Compound  Symmetry  Case  Method  Remark  Result  observed
AgCuAu2Sn2  Immm  -  vdW-DF-cx  doubtful: it relaxed to a cell whose proportions differ from the given one's by over 8%  DOS near EF (about ±0.2 eV) 0.321 states/eV per atom  -
CrMoN2  P-3m1  +0.75% uniaxial strain along [1-100]  PBEsol  -  a-axis length 2.780 Å; length of lattice vector c 5.346 Å; theoretical density 8.205 g cm⁻³; average nearest-neighbor distance 2.054 Å; shortest N–neighbor distance in the first coordination shell 2.022 Å; longest center-to-vertex distance in the N coordination polyhedron 2.152 Å  -
In2GaP3  Imm2  -  PET-OMAD-S+D3(BJ) (machine-learned potential)  -  minimum optical phonon frequency ω_min at the Γ point (imaginary modes negative) 61.55 cm^-1  -
MgZnO2  Cmmm  -0.8% biaxial strain in the (001) plane  HSE06@PBE  -  calculated minimum direct energy gap 3.666 eV  MgZnO2 (alloy, P63mc): band gap 4.5 eV (film)
Mg3Zn5O8  Amm2  -  MACE-MPA-0 (machine-learned potential)  -  ΔE vs. C2 order 3.179 meV atom⁻¹  -
simple cubic Sn  -  -  GFN1-xTB (tight binding)  -  C11 268.9 GPa; C12 0.56 GPa; C44 -5.10 GPa  -
Ag2HgBi  F-43m  -  PET-MAD-S 1.6 (machine-learned potential)  -  C11 55.77 GPa; C12 72.35 GPa; C44 -7.46 GPa  -
BiSbS3  R3m  -  PBE+D3(BJ)  -  enthalpy of formation -0.41 eV atom⁻¹  -
WSSe  R3m  +1.5% biaxial strain in the (0001) plane  PBE+D3(BJ)  -  lattice strain Δd/d0 of the (0001) planes -0.772 %  -
TiSe2  P42/nmc  -  PET-MAD-S 1.6 (machine-learned potential)  -  volume per atom 21.9 Å³ per atom  TiSe2 (P-3m1): volume 21.80 Å³/atom (diffraction)
CdZn3Se3Te  Cm  -3.6% uniaxial strain along [010], other dimensions held  PBEsol  -  calculated band gap 0.18 eV  -
Si6CSn5  Cm  -1.2% uniaxial strain along [100]  PET-OMat-S (machine-learned potential)  -  volume per atom 22.2 Å³ per atom  -
Na2V3S6Te  P-62m  +2.25% shear strain between [0001] and [1-100]  rev-vdW-DF2  -  calculated band gap 0.00 eV  -
Ta2VMn  P2/m  +1% biaxial strain in the (001) plane  PBE  -  a-axis length 2.859 Å; b 4.246 Å; length of lattice vector c 5.168 Å; theoretical density 12.59 g cm⁻³; average nearest-neighbor distance 2.640 Å; shortest Mn–neighbor distance in the first coordination shell 2.630 Å  -
SbNbH8  C2/m  -  PBE+D3(BJ)  -  calculated band gap 0.00 eV  -
TiVO4  C2/c  -  HSE06+D3(BJ)-ATM  -  largest single-site spin moment (m_max) 0.843 Bohr magnetons  -